Simulation summary

Q: What does LDA give for triclinic InGaTe2I2 in P1?
A: The largest normal-mode wavenumber at the simulation cell's Brillouin-zone center is 235.7 cm^-1 and the excess enthalpy over a mechanical mixture of C2/m InTeI and C2/m GaTeI is 8.985 meV/atom.

Q: What does PBEsol give for rhombohedral PbCd5Te6 in R3?
A: The largest normal-mode wavenumber at the simulation cell's Brillouin-zone center is 152.7 cm^-1.

Task: estimate the PET-OMat-S (machine-learned potential) result for LaPt3Al2 in P6/mmm.
Answer: largest normal-mode wavenumber at the simulation cell's Brillouin-zone center 397.5 cm^-1

In the lab, InBi (P4/nmm) shows a Debye temperature of 120 K (single crystal, calorimetric, adiabatic heat-pulse calorimetry).
Task: estimate the PBEsol result for InBi in F-43m.
Answer: largest normal-mode wavenumber at the simulation cell's Brillouin-zone center 141.5 cm^-1, Voigt-Reuss-Hill Poisson ratio ν_VRH 0.321, aggregate compressional wave velocity VP 2.792 km s⁻¹, transverse elastic wave velocity in the polycrystal 1.433 km s⁻¹ and elastic-constant Debye temperature TD 142.1 K

Task: estimate the SevenNet-0 (machine-learned potential) result for tetragonal HfZr4Au in P4/mmm (remark: doubtful: it relaxed to a cell whose proportions differ from the given one's by over 8%).
Answer: largest normal-mode wavenumber at the simulation cell's Brillouin-zone center 163.7 cm^-1

Q: What does PBEsol give for monoclinic In4NSbPAs in Cm?
A: The largest normal-mode wavenumber at the simulation cell's Brillouin-zone center is 488.1 cm^-1 and the excess enthalpy over a mechanical mixture of Cm In4NP2As and Cm In4NSb2As is -6.655 meV/atom.

Q: What does r2SCAN+D3(BJ) give for monoclinic InBr2Cl in C2?
A: The largest normal-mode wavenumber at the simulation cell's Brillouin-zone center is 258.4 cm^-1 and the excess enthalpy over a mechanical mixture of C2/m InCl3 and C2/m InBr3 is 2.275 meV/atom.

Q: What does r2SCAN give for Al3BP4 in P63mc?
A: The largest normal-mode wavenumber at the simulation cell's Brillouin-zone center is 642.2 cm^-1 and the excess enthalpy over a mechanical mixture of P63mc BP and P63mc AlP is 139.0 meV/atom.

Experimentally, Sn (Fd-3m) has a Debye temperature of 210 K (gray). Experimentally, Sn (I41/amd) has a Poisson's ratio of 0.33 (293 K, annealed), a longitudinal speed of sound of 3.32 km/s (293 K, isotropic solid) and a transverse speed of sound of 1.67 km/s (293 K, isotropic solid).
Q: What does PBEsol give for gray tin (tin)?
A: The largest normal-mode wavenumber at the simulation cell's Brillouin-zone center is 182.9 cm^-1, the Voigt-Reuss-Hill Poisson ratio ν_VRH is 0.277, the aggregate compressional wave velocity VP is 3.550 km s⁻¹, the transverse elastic wave velocity in the polycrystal is 1.972 km s⁻¹ and the elastic-constant Debye temperature TD is 200.1 K.

Task: estimate the HSE06 result for orthorhombic cesium lead chloride in Cmcm.
Answer: largest normal-mode wavenumber at the simulation cell's Brillouin-zone center 221.7 cm^-1

Task: estimate the rVV10 result for monoclinic CuBO2 in C2/c.
Answer: largest normal-mode wavenumber at the simulation cell's Brillouin-zone center 1184 cm^-1

Q: What does PET-OMat-S (machine-learned potential) give for tetragonal HfMoGa in P4/nmm?
A: The largest normal-mode wavenumber at the simulation cell's Brillouin-zone center is 243.1 cm^-1.

Q: What does MACE-MPA-0 (machine-learned potential) give for AgGe2P3 in Cm?
A: The largest normal-mode wavenumber at the simulation cell's Brillouin-zone center is 309.6 cm^-1.

Task: estimate the LDA result for monoclinic TeCl in C2/m.
Answer: largest normal-mode wavenumber at the simulation cell's Brillouin-zone center 275.5 cm^-1

Q: What does PBEsol give for rhombohedral barium zirconate in R-3c?
A: The largest normal-mode wavenumber at the simulation cell's Brillouin-zone center is 789.3 cm^-1.

Q: What does EAM (force field) give for L12 Cu3Pt?
A: The largest normal-mode wavenumber at the simulation cell's Brillouin-zone center is 280.2 cm^-1.

Task: estimate the r2SCAN result for cubic Hg4Te3Se in P-43m.
Answer: largest normal-mode wavenumber at the simulation cell's Brillouin-zone center 145.4 cm^-1 and excess enthalpy over a mechanical mixture of F-43m HgTe and F-43m HgSe 8.726 meV/atom

Task: estimate the PBEsol result for ZnCd3S4 in P-43m.
Answer: largest normal-mode wavenumber at the simulation cell's Brillouin-zone center 297.5 cm^-1 and excess enthalpy over a mechanical mixture of F-43m ZnS and F-43m CdS 9.805 meV/atom

Q: What does r2SCAN give for triclinic Rb3Cr3Se2S4 in P1?
A: The largest normal-mode wavenumber at the simulation cell's Brillouin-zone center is 316.8 cm^-1, the maximum local spin moment is 3.021 μB and the excess enthalpy over a mechanical mixture of R3m RbCrSe2 and R3m RbCrS2 is 9.044 meV/atom.

Task: estimate the HSE06 result for Sr2PBr in I41/amd.
Answer: largest normal-mode wavenumber at the simulation cell's Brillouin-zone center 258.9 cm^-1

Q: What does rVV10 give for monoclinic ZrSnSSe3 in Cm?
A: The largest normal-mode wavenumber at the simulation cell's Brillouin-zone center is 285.5 cm^-1.

Task: estimate the r2SCAN result for monoclinic Cs2AcLaSeS3 in Pm.
Answer: largest normal-mode wavenumber at the simulation cell's Brillouin-zone center 235.3 cm^-1 and excess enthalpy over a mechanical mixture of P2/m Cs2AcLaS4 and P2/m Cs2AcLaSe4 1.383 meV/atom

Task: estimate the r2SCAN result for Co2CuAl2 in Cm (remark: doubtful).
Answer: largest normal-mode wavenumber at the simulation cell's Brillouin-zone center 445.8 cm^-1

Q: What does r2SCAN give for trigonal Ba3Al2MoO9 in P-3m1?
A: The largest normal-mode wavenumber at the simulation cell's Brillouin-zone center is 746.7 cm^-1.